Computed values

r2SCAN+rVV10 predicts that Hg2Sn2TeSSe2 (Cm) has an electronic DOS in a window of about ±0.2 eV centered on the Fermi energy of 0.212 states/eV per atom.

LDA gives SnPt2S2Se4 (P3m1) (+1.5% uniaxial strain along [0001], other dimensions held) an electronic DOS in a window of about ±0.2 eV centered on the Fermi energy of 0.110 states/eV per atom.

BEEF-vdW gives Al4PtSi (P4/mmm) an electronic DOS in a window of about ±0.2 eV centered on the Fermi energy of 0.286 states/eV per atom.

MS2 gives Zr4C2AsO (R-3m) an electronic DOS in a window of about ±0.2 eV centered on the Fermi energy of 0.373 states/eV per atom.

PBEsol gives CoCr (R-3m) an electronic DOS in a window of about ±0.2 eV centered on the Fermi energy of 1.238 states/eV per atom, an avg. Fermi velocity vF of 3.486 10⁵ m/s and an energy per atom referenced to the P4/mmm structure of 116.9 meV/atom.

BEEF-vdW gives Ni5PtCoPd3 (Pm) (biaxially strained by -1.5% in the (001) plane) an electronic DOS in a window of about ±0.2 eV centered on the Fermi energy of 1.341 states/eV per atom, a spin polarisation near the Fermi level of -68.75 % and a largest atomic spin magnetic moment of 1.865 Bohr magnetons.

optB88-vdW predicts that CuNi5 (P-6m2) has an electronic DOS in a window of about ±0.2 eV centered on the Fermi energy of 1.685 states/eV per atom, a spin polarisation near the Fermi level of -77.10 % and a largest atomic spin magnetic moment of 0.594 Bohr magnetons.

r2SCAN predicts that ordered Sn0.5Si0.125Ge0.375 (R3m) (+0.75% axial strain in the [0001] direction) has an electronic DOS in a window of about ±0.2 eV centered on the Fermi energy of 0.102 states/eV per atom, a total energy per atom referenced to zero strain of 0.464 meV/atom and an applied uniaxial stress (σ > 0 for tension) of 0.756 GPa.

r2SCAN+D3(BJ) gives Nb2WS4Te2 (P3m1) an electronic DOS in a window of about ±0.2 eV centered on the Fermi energy of 0.818 states/eV per atom.

AM05+SOC predicts that Pd2Au2Al (I4/mmm) has an electronic DOS in a window of about ±0.2 eV centered on the Fermi energy of 0.310 states/eV per atom.

PBEsol gives TiTaNiAl5 (P2) an electronic DOS in a window of about ±0.2 eV centered on the Fermi energy of 0.666 states/eV per atom.

HSE06 gives AlCoSr2 (R3m) (at the lattice parameters of Sr2PdAl) an electronic DOS in a window of about ±0.2 eV centered on the Fermi energy of 0.733 states/eV per atom and an avg. Fermi velocity vF of 4.270 10⁵ m/s.

TPSS gives ordered Cs0.5K0.5GaPb (P4mm) (remark: doubtful: the k-mesh, or the interpolation on it, may be too coarse) an electronic DOS in a window of about ±0.2 eV centered on the Fermi energy of 0.245 states/eV per atom.

LDA predicts that NiPtCo4Fe4 (Amm2) (under 10 GPa) has an electronic DOS in a window of about ±0.2 eV centered on the Fermi energy of 1.460 states/eV per atom, a spin polarisation near the Fermi level of 9.75 % and a largest atomic spin magnetic moment of 2.422 Bohr magnetons.

LDA gives MnGaCu2Se4 (I-42m) an electronic DOS in a window of about ±0.2 eV centered on the Fermi energy of 0.325 states/eV per atom, a spin polarisation near the Fermi level of 98.55 % and a largest atomic spin magnetic moment of 3.906 Bohr magnetons.

r2SCAN+rVV10 predicts that AlB2-type TaB2 has an electronic DOS in a window of about ±0.2 eV centered on the Fermi energy of 0.319 states/eV per atom, an avg. Fermi velocity vF of 9.180 10⁵ m/s, a Voigt–Reuss–Hill shear modulus of 209.3 GPa, a Hill Young's modulus EH of 515.2 GPa, a C11 of 625.4 GPa and a C12 of 156.7 GPa. In experiments on TaB2 (P6/mmm), the shear modulus is 228 GPa (powder) and the Young's modulus is 550 GPa.

vdW-DF-cx predicts that Ba2CoAuN (P4/mmm) (+1% biaxial strain in the (001) plane) has an electronic DOS in a window of about ±0.2 eV centered on the Fermi energy of 0.488 states/eV per atom.

LDA predicts that Ca3Cu2O5 (Immm) has an electronic DOS in a window of about ±0.2 eV centered on the Fermi energy of 0.230 states/eV per atom.

HSE06 gives Ga3LiCa (I-4m2) (-1.5% axial strain in the [100] direction) an electronic DOS in a window of about ±0.2 eV centered on the Fermi energy of 0.331 states/eV per atom, a total energy per atom referenced to zero strain of 0.547 meV/atom and an applied uniaxial stress (σ > 0 for tension) of -0.716 GPa.

rev-vdW-DF2 predicts that MnSe5F (P1) has an electronic DOS in a window of about ±0.2 eV centered on the Fermi energy of 0.242 states/eV per atom, a spin polarisation near the Fermi level of 30.07 % and a largest atomic spin magnetic moment of 4.197 Bohr magnetons.

PBEsol predicts that RhPbBaGe2 (I4mm) has an electronic DOS in a window of about ±0.2 eV centered on the Fermi energy of 0.370 states/eV per atom, a Voigt–Reuss–Hill shear modulus of 37.09 GPa, a Hill Young's modulus EH of 96.12 GPa, a C11 of 139.5 GPa, a C12 of 44.77 GPa and a C13 of 52.79 GPa.

LDA predicts that BC2V6 (R-3) (biaxially strained by +1% in the (0001) plane, cell otherwise fixed) has an electronic DOS in a window of about ±0.2 eV centered on the Fermi energy of 0.881 states/eV per atom.

AM05 gives orthorhombic SnTi3 (biaxially strained by -4.5% in the (001) plane) an electronic DOS in a window of about ±0.2 eV centered on the Fermi energy of 0.914 states/eV per atom, a total energy per atom referenced to zero strain of 62.90 meV/atom and a mean in-plane normal stress in the tension-positive convention of -13.69 GPa.

AM05 predicts that Nb5Ti4 (P-3m1) has an electronic DOS in a window of about ±0.2 eV centered on the Fermi energy of 1.900 states/eV per atom.